Computed values

body-centered cubic niobium, at p = 3 GPa / PW91 / density of states within about 0.2 eV of the Fermi level 1.478 states/eV per atom / mean Fermi velocity 5.742 10⁵ m/s / Drude plasma energy (mean over directions) 9.557 eV / resistivity times mean free path, ρλ (mean over directions) 3.782 10⁻¹⁶ Ω m²; vs experiment: Nb (Im-3m) at ambient pressure: plasma energy = 7.21 eV (from infrared Drude fit, optical), product of resistivity and mean free path = 3.7 10⁻¹⁶ Ω m² (the empirical constant of Goodman and Kuhn)
Sc-Ag-Cd compound ScAg2Cd (No. 225) / PBEsol / volume 18.4 Å³/atom
hafnium titanium nitride (HfTi5N6) (No. 12), +1.6% uniaxial strain parallel to [100] / PBEsol / longest distance from N to its first shell of neighbours 2.186 Å / mean transverse strain -0.366 %
Nb4CN3 (No. 25), at p = 9 GPa / PBE / longest distance from Nb to its first shell of neighbours 2.240 Å / change in volume -2.789 %
tantalum chromium molybdenum carbide (TaCrMoC3) (No. 156) / PBE / lattice constant a 3.093 Å / lattice constant c 7.347 Å / density 9.953 g/cm³ / mean distance to the nearest neighbour 2.146 Å / shortest distance from Mo to its first shell of neighbours 2.186 Å / longest distance from Mo to its first shell of neighbours 2.192 Å
ScNbO4 (scandium niobate) (No. 4) / PBEsol / calculated band gap 2.69 eV; vs experiment: ScNbO4 (P2/c): optical gap = 4.8 eV (from a fit with excitons, not a Tauc plot, at room temperature, by diffuse reflectance, on a powder)
TiHfSiGe (No. 6), -1% biaxial strain parallel to (001) / PBEsol / density of states within about 0.2 eV of the Fermi level 0.340 states/eV per atom / energy relative to the unstrained cell 2.592 meV/atom / mean in-plane stress, positive in tension -2.578 GPa
indium aluminum phosphide (In3Al2P5) (No. 160) / PBE / hole mass (harmonic mean over directions) 0.230 m_e